Simulation summary

BLYP predicts that In2GaAlS6 (indium gallium aluminum sulfide) (space group R3, No. 146) (remark: doubtful) has a computed widest gap near the Fermi level of 1.040 eV and a computed gap between filled and empty levels of 1.040 eV.
HSE06 predicts that W2Mo2Se7Te (space group Cm) has a computed widest gap near the Fermi level of 1.388 eV and a computed gap between filled and empty levels of 1.388 eV.
HSE06@PBE gives a neutral P-on-Ga antisite in In2GaP2As (space group Imm2) (30-atom cell) (remark: doubtful) a computed widest gap near the Fermi level of 0.703 eV.
SCC-DFTB (tight binding) predicts that a neutral Si vacancy (site 2 of 3) in open-framework Si (Si24) (space group Cmcm) (36-atom cell) has a computed widest gap near the Fermi level of 0.954 eV and a computed gap between filled and empty levels of 0.000 eV. In experiments on undoped Si (orthorhombic o-Si24 (CAS zeolite type), Cmcm), the band gap is 1.3 eV (quasidirect, approximate).
HSE06 predicts that Mo at the Ir position in a sheet of CoIrCl6 (cobalt iridium chloride) (on 1 of 4 sublattice sites) has a computed widest gap near the Fermi level of 1.878 eV, a computed gap between filled and empty levels of 1.878 eV, a net spin moment of the cell of 3 μB and a largest spin moment on one atom of 2.001 μB.
HSE06 gives a neutral Li interstitial in NbS2Cl2 (space group C2/m, No. 12) (30-atom supercell) a computed widest gap near the Fermi level of 1.454 eV and a largest spin moment on one atom of 0.084 μB. In experiments on undoped NbS2Cl2 (C2/m), the band gap is 1.89 eV (single crystal, 298 K, indirect, optical absorption).
r²SCAN gives antifluorite dimagnesium silicide a computed widest gap near the Fermi level of 0.438 eV and a computed gap between filled and empty levels of 0.438 eV. Measurements on Mg2Si (Fm-3m) find a band gap of 0.77 eV (extrapolated to 0 K).
HSE06@PBE gives SnSi5C6 (space group P3m1) a computed widest gap near the Fermi level of 1.608 eV and a computed gap between filled and empty levels of 1.608 eV.
HSE06@PBE predicts that Bi2Sb2STe5 (space group P1, No. 1) has a computed widest gap near the Fermi level of 0.381 eV and a computed gap between filled and empty levels of 0.381 eV.
PBEsol gives vacancy-ordered double perovskite Cs2SnCl6 (space group Fm-3m) a computed widest gap near the Fermi level of 2.605 eV and a computed gap between filled and empty levels of 2.605 eV. Experiment gives Cs2SnCl6 (Fm-3m) a band gap of 3.9 eV (vacancy-ordered double perovskite).
PBE gives Se at the S position in 2H-zinc monosulfide (on 1 of 18 sublattice sites) a computed widest gap near the Fermi level of 2.014 eV and a computed gap between filled and empty levels of 2.014 eV. Experimentally, undoped ZnS (2H, P63mc) has a band gap of 3.91 eV (2 K, gap at Gamma).
HSE06 predicts that Ba2AlSbO6 (space group P4/mmm, No. 123) has a computed widest gap near the Fermi level of 1.532 eV and a computed gap between filled and empty levels of 1.532 eV.
RPBE gives CdInAlO4 (cadmium indium aluminum oxide) (space group Imma, No. 74) a computed widest gap near the Fermi level of 1.632 eV and a computed gap between filled and empty levels of 1.632 eV.
RPBE predicts that a neutral Sb vacancy defect (next to 5 S and 1 Te) in a sheet of ordered Sb2S1.5Te1.5 (20-atom supercell) has a computed widest gap near the Fermi level of 0.849 eV and a computed gap between filled and empty levels of 0.000 eV.
r²SCAN gives a neutral Nb interstitial in ScPb2NbO6 (scandium lead niobium oxide) (space group Amm2, No. 38) (30-atom supercell) a computed widest gap near the Fermi level of 0.399 eV and a computed gap between filled and empty levels of 0.000 eV. In experiments on undoped ScPb2NbO6 (alloy, Pm-3m), the band gap is 3.2 eV (optical absorption edge).
PBE0@PBE predicts that a neutral O vacancy defect in zinc monoxide (ZnO) (space group F-43m, No. 216) (32-atom supercell) has a computed widest gap near the Fermi level of 3.326 eV and a computed gap between filled and empty levels of 3.326 eV. In the lab, undoped ZnO (zinc blende, F-43m) shows a band gap of 3.27 eV.
PBE predicts that a neutral H interstitial in ordered Sn0.2Si0.8C (space group R3m, No. 160) (30-atom supercell) has a computed widest gap near the Fermi level of 1.014 eV and a computed gap between filled and empty levels of 0.000 eV.
r²SCAN predicts that CdZn3S3Te (space group P3m1, No. 156) has a computed widest gap near the Fermi level of 0.653 eV and a computed gap between filled and empty levels of 0.653 eV.
PBE predicts that a neutral Tl vacancy defect in thallium tetrafluoroaluminate (TlAlF4) (space group I4/mcm, No. 140) (24-atom supercell) has a computed widest gap near the Fermi level of 4.146 eV and a computed gap between filled and empty levels of 0.000 eV.
GFN1-xTB (tight binding) predicts that a neutral Li interstitial in molybdenite (moly disulfide) (space group P6_3/mmc, No. 194) (24-atom supercell) (remark: doubtful: it relaxed to a cell whose proportions differ from the given one's by over 8%) has a computed widest gap near the Fermi level of 1.002 eV and a computed gap between filled and empty levels of 0.000 eV.
PBE gives a neutral Se vacancy defect (next to 1 Bi and 2 In) in a sheet of BiInSe3 (bismuth indium selenide) (20-atom supercell) a computed widest gap near the Fermi level of 0.309 eV and a computed gap between filled and empty levels of 0.000 eV.
PBE predicts that anatase TiO2 (space group I41/amd) has a computed widest gap near the Fermi level of 2.096 eV and a computed gap between filled and empty levels of 2.096 eV. When it is measured, the band gap is 3.2 eV (anatase).
HSE03 gives a neutral Ti vacancy defect in titanium orthosilicate (TiSiO4) (space group Cmmm, No. 65) (24-atom supercell) a computed widest gap near the Fermi level of 1.903 eV, a computed gap between filled and empty levels of 0.000 eV and a largest spin moment on one atom of 0.646 μB.
PBE gives ordered Mg0.25Zn0.75S (space group Pmm2, No. 25) (+3% biaxial strain in the (001) plane) a computed widest gap near the Fermi level of 2.048 eV and a computed gap between filled and empty levels of 2.048 eV. In the lab, Mg0.25Zn0.75S (alloy, P63mc) shows a band gap of 3.95 eV (film, 300 K, optical transmission).